Simulation summary

We ran optB88-vdW on L12 Al3Li and found that its modulus of elasticity in shear (isotropic) is 40.0 GPa, its E_iso is 98.4 GPa, its polycrystalline Poisson's ratio ν is 0.228, its C11 is 129 GPa, its C12 is 26.1 GPa and its C13 is 26.1 GPa.
We ran r²SCAN+rVV10, at 300 K with vibrations on rock-salt rubidium iodide and found that its average volume per atom is 50.2 Å^3/atom. Experimentally, it has a volume of 49.47 Å³/atom (diffraction).
We ran B3LYP on NaLiHSiB3O8 (P21/c) and found that its length of lattice vector a is 6.826 angstrom, its unit cell dimension b is 13.896 angstrom, its c lattice constant is 7.786 angstrom and its unit-cell angle β is 124.45 deg.
We ran vdW-DF3-opt2 on barium hexaboride (BaB6) (No. 221) and found that its length of lattice vector a is 4.249 angstrom. Experimentally, BaB6 (Pm-3m) has a = 4.28 Å (CaB6 type, X-ray diffraction).
When trirutile cobalt tantalate is calculated with BLYP (remark: in its own antiferromagnetic order), the magnetic moment is 0.00 μB per atom.
We ran LDA on IrNb (No. 123) and found that its average volume per atom is 15.3 Å^3/atom. Experiment gives IrNb (P4/mmm) a volume of 15.65 Å³/atom (diffraction).
When CsCl-type cesium iodide is calculated with r²SCAN+D4, the heat of formation is -1.78 eV/atom. As measured, it has a formation enthalpy of -346.6 kJ/mol (298 K).
When cesium antimony iodide (Cs3Sb2I9) (No. 164) is calculated with PBEsol, the length of lattice vector a is 8.348 angstrom and the c lattice constant is 10.304 angstrom. Experimentally, Cs3Sb2I9 (P-3m1) has a = 8.46, c = 10.398 Å (X-ray diffraction).
We ran optB88-vdW on Fe2O4Yb (No. 166) and found that its heat of formation is -2.08 eV/atom.
When B6O (R-3m) is calculated with LDA, the calculated band gap is 2.00 eV.
We ran r²SCAN+D4 on monazite-(Nd) (neodymium phosphate) and found that its static ε_r is 10.6. Experiment gives it a static permittivity of 10.3 (ceramic, microwave frequency).
When eta-AuSn4 (No. 68) is calculated with r²SCAN0, the average volume per atom is 25.0 Å^3/atom. Experiment gives AuSn4 (Aea2) a volume of 24.84 Å³/atom (diffraction).